Simulation summary

We ran DFT-PBEsol on rock salt TaC and found that its volume is 11 A^3/atom. Experiment gives it a volume of 11.04 Å³/atom (diffraction). When Ba2NiAl3O8 (space group P21) is calculated with PBE+U, the formation energy is -3.0 eV/atom. When WSO6 (space group No. 123) is calculated with DFT-PBEsol, the volume is 12 A^3/atom. When a sheet of SnSSe is calculated with DFT-PBEsol, the lowest ω_opt(Γ) (< 0 if imaginary) is -102.6 1/cm. When Ru2BiRbO6 (space group No. 123) is calculated with MACE-MPA-0 (machine-learned potential), the lowest ω_opt(Γ) (< 0 if imaginary) is -103.0 1/cm. We ran PET-OMAD-S (machine-learned potential) on HfSnS4 (space group I212121) and found that its volume is 24 A^3/atom. When KCsHCl (space group No. 99) is calculated with DFT-PBEsol, the volume is 33 A^3/atom. We ran DFT-PBEsol on Co2MoTiSi2 (space group No. 26) and found that its lattice parameter a is 3.598 angstrom, its unit cell dimension b is 6.876 angstrom, its c-axis lattice parameter is 6.036 angstrom, its density ρ is 7.070 g/cm³, its average nearest-neighbor distance is 2.350 angstrom and its shortest Mo–neighbor distance in the first coordination shell is 2.532 angstrom. We ran DFT-PBE on GeSi7C8 (space group No. 156) (-2.25% uniaxial strain along [0001]) and found that its calculated bandgap is 1.9 eV. When ZnMgO2 (space group No. 166) (-2.4% uniaxial strain along [1-100]) is calculated with DFT-PBEsol, the E_strain is 4.552 meV/atom and the stress along the uniaxial loading direction (positive for tension) is -6.222 GPa. When rock salt CdO (at 3 GPa) is calculated with DFT-PBE, the calculated bandgap is 0.0 eV. In experiments on CdO (Fm-3m) at ambient pressure, the optical gap is 2.2 eV. When Cd2SSe (space group No. 160) is calculated with PBEsol+U, the calculated direct gap Eg,dir is 0.586 eV.